DFT results

EAM (force field) gives Pt3Ag in I4/mmm a volume per atom of 15.0 A^3/atom. As measured, Pt3Ag (Pm-3m) has a volume of 14.83 Å³/atom (diffraction).
HSE06 hybrid DFT gives WMo2Al in P42/mmc a density of states N(E) averaged over approximately EF ± 0.2 eV of 0.361 states/eV per atom.
DFT (PBEsol) predicts that In2BiSbSe4 in P2/m (-1.6% biaxial strain in the (001) plane) has a lowest zone-centre optic mode frequency (negative when imaginary) of 38.70 1/cm.
GFN1-xTB (tight binding) gives anatase TiO2 (uniaxially strained by +0.8% along [001]) a volume per atom of 10.2 A^3/atom. Experiment gives unstrained TiO2 (I41/amd) a volume of 11.35 Å³/atom (298 K, diffraction).
HSE06 hybrid DFT predicts that AgZnInS3 in Cm has a calculated minimum vertical band gap of 1.584 eV.
HSE03 predicts that famatinite-type Cu3AsSe4 (remark: doubtful) has a calculated band gap Eg of 0.21 eV. In experiments on Cu3AsSe4 (I-42m), the band gap is 0.88 eV (298 K).
rVV10 gives galena (PbS) in Fm-3m (remark: without LO-TO splitting) an ω_max(Γ) of 62 1/cm. In the lab, PbS (Fm-3m) shows a highest zone-centre phonon of 65.04 cm⁻¹ (300 K, zone-centre TO phonon).
DFT (PBEsol) gives CuMg2GaS4 in I-4 a volume per atom of 20.3 A^3/atom.
PET-MAD-S 1.6 (machine-learned potential) gives zinc-blende InP (-0.75% equibiaxial strain in (110)) an orientation-averaged phonon thermal conductivity at 300 K of 73.47 W/mK and a mean phonon thermal conductivity κph at 300 K, excluding phonon-isotope scattering of 74.25 W/mK. In experiments on unstrained InP (cubic, F-43m), the thermal conductivity is 70 W/(m K).
r2SCAN meta-GGA gives CsRb3H4Po4 in Imm2 a mean bond length at the Cs site for 4-fold coordination of 3.333 Å.
r²SCAN+D3(BJ)-ATM gives MgZnAl4O8 in R3m a direction-averaged hole mass mh (harmonic mean) of 1.342 m0.
PBEsol+SOC predicts that PtNi3 in R-3m has a magnetic moment of 0.56 μ_B/atom. As measured, Ni0.75Pt0.25 (alloy) has a saturation moment per atom of 0.44 μB.
r2SCAN meta-GGA gives Ca2CuSi in Amm2 (using the Ca2IrSi cell parameters) a λ of 0.413 and an average distance an electron travels between collisions at 300 K of 4.976 nm.
DFT-LDA predicts that Zn4Pb2Se4TeS in Cm has a direction-averaged hole mass mh (harmonic mean) of 0.844 m0.
HSE06 hybrid DFT predicts that ordered Mo2Si0.75Ge0.25 in P422 has a volume per atom of 14.4 A^3/atom.
PBEsol+DMFT gives Cu2CoSiSe4 in I-42m a largest long-lived d-shell local moment in the paramagnetic state of 2.784 μ_B and a maximum instantaneous local moment of a d shell of 2.840 μ_B.
SCAN predicts that half-Heusler TiIrAs has a volume per atom of 16.7 A^3/atom.
DFT (PBEsol) predicts that hexagonal Ga2S3 (-1% equibiaxial strain in (0001)) has a volume per atom of 21.0 A^3/atom. As measured, unstrained Ga2S3 (Cc) has a volume of 21.34 Å³/atom (294 K, diffraction).
PBEsol+DMFT gives Ti2BP in P63/mmc a largest long-lived d-shell local moment in the paramagnetic state of 0.044 μ_B, a maximum instantaneous local moment of a d shell of 1.544 μ_B and a quasiparticle mass enhancement factor m*/mb of 1.089.
DFT (PBEsol) predicts that Ag2HgGeTeSSe2 in P1 has a lattice parameter a of 5.930 Å, a b of 5.940 Å, a c of 7.212 Å, a density ρ of 6.422 g/cm^3 and an average nearest-neighbor distance ⟨dNN⟩ of 2.442 Å.
r2SCAN meta-GGA predicts that K2Ag2TiSe4 in C222 (remark: without LO-TO splitting) has an ω_max(Γ) of 325 1/cm.
DFT-LDA gives Heusler Co2MnSb in Fm-3m (pressurized to 6 GPa) a lowest zone-centre optic mode frequency (negative when imaginary) of 199.5 1/cm.
HSE06 hybrid DFT predicts that K2TeBr4I2 in I4/m (+1.5% biaxial strain in the (001) plane) has a calculated band gap Eg of 2.34 eV.
OFR2 gives Pd2Ni in I4/mmm (+3% strain along the [001] axis, no transverse cell relaxation) a density of states N(E) averaged over approximately EF ± 0.2 eV of 1.227 states/eV per atom, an average Fermi velocity of 3.215 10⁵ m/s, a spin polarization near EF of -70.25 % and a largest local magnetic moment (spin contribution) of 0.938 μ_B.
PET-OMAD-S (machine-learned potential) gives Zr2AuB2 in Cmmm a bulk modulus K of 155 GPa.
r2SCAN meta-GGA predicts that TiReSi in P-62m has a ρph(300 K) in the ab plane of 92.06 μΩ-cm, a c-axis electron-phonon resistivity at 300 K of 31.45 μΩ-cm, a λ of 0.263 and an average distance an electron travels between collisions at 300 K of 6.756 nm.
DFT (PBEsol) gives CuGaGe in F-43m a formation energy of -0.03 eV/atom.
PET-OMat-S (machine-learned potential) predicts that RuNi2Ag in R-3m has a Hill-averaged shear modulus GH of 74.82 GPa, a modulus of elasticity (Hill average) of 196.3 GPa, an elastic tensor component C11 of 321.7 GPa, an elastic tensor component C12 of 135.5 GPa, an elastic tensor component C13 of 94.10 GPa and an elastic tensor component C33 of 283.3 GPa.
HSE06 hybrid DFT predicts that Ca2SnI6 in C2/m has a calculated band gap Eg of 3.09 eV.
HSE06 hybrid DFT predicts that PdHgF6 in R-3 (using the NiHgF6 cell parameters) has a calculated minimum vertical band gap of 3.799 eV.
HSE06 hybrid DFT predicts that RhIr2Al3 in P4/mmm (using the RhNi2Al3 cell parameters) has a calculated band gap Eg of 0.00 eV.
r2SCAN meta-GGA gives Na2WO4 in I-42m a density ρ of 3.711 g/cm^3, an average nearest-neighbor distance ⟨dNN⟩ of 1.933 Å, a lattice parameter a of 5.629 Å and a mean distance between the tungsten site and the 4 closest atoms of 1.781 Å.